Simulation summary

molybdic anhydride-II in P2<sub>1</sub>/m, monoclinic, biaxially strained by -1% in the (001) plane; rev-vdW-DF2; strong-absorption onset (α = 10 μm⁻¹): 2.959 eV; spectral reflectance at 589 nm: 23.73 %; n(589 nm): 2.900; k at 589 nm: 0.000; n(193 nm): 1.754; k at 193 nm: 1.019 [expt.: unstrained MoO3 (Pnma): refractive index 2.3]
Mg4ZnSe5 in R-3m; PBEsol; strong-absorption onset (α = 10 μm⁻¹): 2.874 eV; spectral reflectance at 589 nm: 27.80 %; n(589 nm): 3.230; k at 589 nm: 0.042; n(193 nm): 2.159; k at 193 nm: 2.276
CaFeAs<sub>2</sub>O<sub>6</sub> in R3, rhombohedral; PBEsol; strong-absorption onset (α = 10 μm⁻¹): 1.068 eV; spectral reflectance at 589 nm: 20.69 %; n(589 nm): 2.380; k at 589 nm: 0.762; n(193 nm): 1.877; k at 193 nm: 1.071
Cs<sub>3</sub>TlF<sub>6</sub> in I4/mmm, tetragonal; HLE17; strong-absorption onset (α = 10 μm⁻¹): 5.230 eV; spectral reflectance at 589 nm: 3.703 %; n(589 nm): 1.477; k at 589 nm: 0.000; n(193 nm): 1.627; k at 193 nm: 0.407
K<sub>2</sub>Li<sub>2</sub>TiSe<sub>4</sub> in C222, orthorhombic; PBEsol; strong-absorption onset (α = 10 μm⁻¹): 2.447 eV; spectral reflectance at 589 nm: 23.06 %; n(589 nm): 2.842; k at 589 nm: 0.122; n(193 nm): 1.965; k at 193 nm: 1.274
Zr2HfS2Se4 in P3m1, +0.75% biaxial strain in the (0001) plane; HSE06; strong-absorption onset (α = 10 μm⁻¹): 2.122 eV; spectral reflectance at 589 nm: 36.84 %; n(589 nm): 4.039; k at 589 nm: 0.433; n(193 nm): 2.371; k at 193 nm: 1.966
SnSeTe in I2<sub>1</sub>2<sub>1</sub>2<sub>1</sub>, orthorhombic; GW (G0W0 from r²SCAN); strong-absorption onset (α = 10 μm⁻¹): 2.724 eV; spectral reflectance at 589 nm: 24.74 %; n(589 nm): 2.979; k at 589 nm: 0.000; n(193 nm): 2.007; k at 193 nm: 1.837
pyrochlore Bi2Sn2O7 in Fd-3m, -1% uniaxial strain along [110]; HSE06; strong-absorption onset (α = 10 μm⁻¹): 4.738 eV; spectral reflectance at 589 nm: 15.28 %; n(589 nm): 2.283; k at 589 nm: 0.000; n(193 nm): 2.765; k at 193 nm: 1.409
SbF3 in Ama2; HLE17; strong-absorption onset (α = 10 μm⁻¹): 5.681 eV; spectral reflectance at 589 nm: 5.790 %; n(589 nm): 1.634; k at 589 nm: 0.000; n(193 nm): 1.898; k at 193 nm: 1.274 [expt.: refractive index 1.587 (powder, at 589 nm, least principal value, grain immersion in white light)]
K<sub>2</sub>LaYO<sub>4</sub> in P2/m, monoclinic; SCAN+rVV10; strong-absorption onset (α = 10 μm⁻¹): 4.825 eV; spectral reflectance at 589 nm: 10.03 %; n(589 nm): 1.927; k at 589 nm: 0.000; n(193 nm): 2.261; k at 193 nm: 0.613
BaSrCu2Se2F2 in P4mm; PBEsol; strong-absorption onset (α = 10 μm⁻¹): 2.500 eV; spectral reflectance at 589 nm: 24.58 %; n(589 nm): 2.940; k at 589 nm: 0.260; n(193 nm): 2.310; k at 193 nm: 2.147
Ca<sub>4</sub>TeSF<sub>4</sub> in Cmmm, orthorhombic, +1.2% strain applied along the [010] axis; PBEsol; strong-absorption onset (α = 10 μm⁻¹): 3.104 eV; spectral reflectance at 589 nm: 16.91 %; n(589 nm): 2.397; k at 589 nm: 0.000; n(193 nm): 1.476; k at 193 nm: 1.558
spinel nickel orthogermanate, at a pressure of 5 GPa; r²SCAN; strong-absorption onset (α = 10 μm⁻¹): 2.835 eV; spectral reflectance at 589 nm: 15.47 %; n(589 nm): 2.297; k at 589 nm: 0.000; n(193 nm): 1.931; k at 193 nm: 0.709
chalcopyrite CuBSe<sub>2</sub>; evGW0@PBEsol; strong-absorption onset (α = 10 μm⁻¹): 3.102 eV; spectral reflectance at 589 nm: 27.08 %; n(589 nm): 3.170; k at 589 nm: 0.000; n(193 nm): 2.699; k at 193 nm: 1.534
α-CO in P213, -3.6% uniaxial strain along [001]; r²SCAN+D3(BJ); strong-absorption onset (α = 10 μm⁻¹): 6.393 eV; spectral reflectance at 589 nm: 3.131 %; n(589 nm): 1.430; k at 589 nm: 0.000; n(193 nm): 1.900; k at 193 nm: 0.173 [expt.: CO (P213): refractive index 1.3 (film, at 632.8 nm, 20 K, laser interferometry)]
Sn2MgO3 in Pmn21; LAK; strong-absorption onset (α = 10 μm⁻¹): 2.126 eV; spectral reflectance at 589 nm: 24.64 %; n(589 nm): 2.895; k at 589 nm: 0.443; n(193 nm): 1.676; k at 193 nm: 0.934
La<sub>2</sub>PbI<sub>2</sub> in R-3m, rhombohedral, biaxially strained by -0.5% in the (001) plane; HSE06+D3; strong-absorption onset (α = 10 μm⁻¹): 1.058 eV; spectral reflectance at 589 nm: 23.68 %; n(589 nm): 2.425; k at 589 nm: 0.989; n(193 nm): 1.773; k at 193 nm: 1.886
barium zirconium oxide (BaZrO<sub>3</sub>) in I4/mcm, tetragonal, applied [100]–[001] shear of +2.25%; DD-r²SCANH; strong-absorption onset (α = 10 μm⁻¹): 6.091 eV; spectral reflectance at 589 nm: 12.27 %; n(589 nm): 2.078; k at 589 nm: 0.000; n(193 nm): 2.733; k at 193 nm: 0.275
Pb<sub>2</sub>SnTi<sub>3</sub>O<sub>9</sub> in Cmmm, orthorhombic; evGW@r²SCAN; strong-absorption onset (α = 10 μm⁻¹): 4.154 eV; spectral reflectance at 589 nm: 20.87 %; n(589 nm): 2.682; k at 589 nm: 0.000; n(193 nm): 2.680; k at 193 nm: 1.630
MoSbF<sub>6</sub> in R-3, rhombohedral; r²SCAN; strong-absorption onset (α = 10 μm⁻¹): 4.557 eV; spectral reflectance at 589 nm: 8.858 %; n(589 nm): 1.847; k at 589 nm: 0.000; n(193 nm): 1.364; k at 193 nm: 0.761
Na<sub>2</sub>TaVS<sub>4</sub> in P-62m, hexagonal; r²SCAN; strong-absorption onset (α = 10 μm⁻¹): 1.386 eV; spectral reflectance at 589 nm: 40.11 %; n(589 nm): 2.759; n(193 nm): 2.161; k at 193 nm: 1.610
Ca<sub>3</sub>MgO<sub>12</sub> in C2, monoclinic; HSE06; strong-absorption onset (α = 10 μm⁻¹): 5.533 eV; spectral reflectance at 589 nm: 7.089 %; n(589 nm): 1.726; k at 589 nm: 0.000; n(193 nm): 1.864; k at 193 nm: 0.085
Li4ZrS4 in I-42m; PBEsol; strong-absorption onset (α = 10 μm⁻¹): 3.486 eV; spectral reflectance at 589 nm: 17.19 %; n(589 nm): 2.416; k at 589 nm: 0.000; n(193 nm): 1.705; k at 193 nm: 1.104
Ag<sub>2</sub>CdSiS<sub>2</sub>Se<sub>2</sub> in C2, monoclinic; HSE06; strong-absorption onset (α = 10 μm⁻¹): 3.404 eV; spectral reflectance at 589 nm: 19.67 %; n(589 nm): 2.588; k at 589 nm: 0.113; n(193 nm): 2.198; k at 193 nm: 1.465